Relaxed structures from a DFT study of Ru on In's site in InSb (F-43m)

They can include metastable forms and reference structures, such as a clean host or a free molecule. Learned potentials proposed many of the starting structures, and made any amorphous part.

A periodic cell (In26RuSb27, charge -1, net moment 2 μB), relaxed in HSE06:
54
Lattice="9.7811 0 -9.7811 0 9.7811 -9.7811 9.7811 9.7811 0" pbc="T T T"
In 12.996 13.012 -19.508
In 16.336 16.326 -19.539
Sb 11.265 11.286 -18.067
Sb 18.095 17.996 -18.08
Sb 14.669 14.678 -17.936
In 6.601 9.783 -16.372
In 12.989 9.858 -16.35
In 9.836 13.02 -16.341
In 16.289 13.044 -16.293
In 13.059 16.314 -16.287
In 19.548 16.32 -16.324
Sb 11.426 8.155 -14.693
Sb 8.171 11.42 -14.683
Sb 14.669 11.398 -14.673
Sb 11.414 14.679 -14.672
Sb 17.925 14.682 -14.673
Sb 14.67 17.991 -14.671
In 9.789 9.77 -13.051
In 16.284 16.317 -13.053
In 13.043 6.536 -13.036
In 16.35 9.856 -12.995
In 6.518 13.033 -13.042
In 13.052 13.044 -13.05
In 19.512 13.027 -13.007
In 9.805 16.322 -13.014
Sb 11.42 4.874 -11.419
Sb 8.155 8.145 -11.407
Sb 14.699 8.156 -11.422
Sb 4.877 11.417 -11.391
Sb 11.415 11.408 -11.413
Sb 8.145 14.667 -11.418
Sb 14.669 14.682 -11.408
Sb 18.07 11.297 -11.287
Sb 11.252 17.999 -11.257
In 9.782 6.493 -9.78
In 6.511 9.769 -9.772
In 13.052 9.768 -9.787
In 9.782 13.045 -9.78
In 16.344 13.019 -9.831
In 13.009 16.328 -9.792
Ru 9.772 19.528 -9.788
Sb 11.406 8.144 -8.154
Sb 14.689 11.413 -8.17
Sb 8.143 4.875 -8.142
Sb 4.866 8.158 -8.135
Sb 8.148 11.409 -8.148
Sb 11.421 14.661 -8.139
In 3.272 3.247 -6.514
In 6.523 6.536 -6.519
In 9.774 9.769 -6.509
Sb 4.892 4.892 -4.888
Sb 8.139 8.154 -4.864
Sb 11.392 11.419 -4.878
In 3.184 0.005 -3.184
